1. Li6CaCl8 [Fm-3m]: DFT (LDA) atomic volume 17.3 Å³ per atom
2. Zn3In2S6 [P3m1]: PBE+D3 atomic volume 21.4 Å³ per atom [experiment: volume 22.29 Å³/atom (diffraction)]
3. Cu2SnTe3 [Cc, monoclinic]: PET-OMat-S (machine-learned potential) atomic volume 29.4 Å³ per atom
4. Ga2AlSbAs2 [P3m1, trigonal]: DFT-r2SCAN atomic volume 24.9 Å³ per atom
5. titanium monosilicide (TiSi) [Cmmm, orthorhombic], (100) biaxial strain, ε = +2%: DFT-r2SCAN atomic volume 14.7 Å³ per atom
6. hexagonal InGaO3 [P63/mmc], at 1.5 GPa: DFT-PBEsol atomic volume 11.5 Å³ per atom [experiment: InGaO3 (P63/mmc) at ambient pressure: volume 11.42 Å³/atom (diffraction)]
7. Pd3AgAuIn [P3m1, trigonal]: DFT-PBE atomic volume 16.9 Å³ per atom
8. Sn2CSi5 [Cmm2]: PET-OMAD-S (machine-learned potential) atomic volume 20.2 Å³ per atom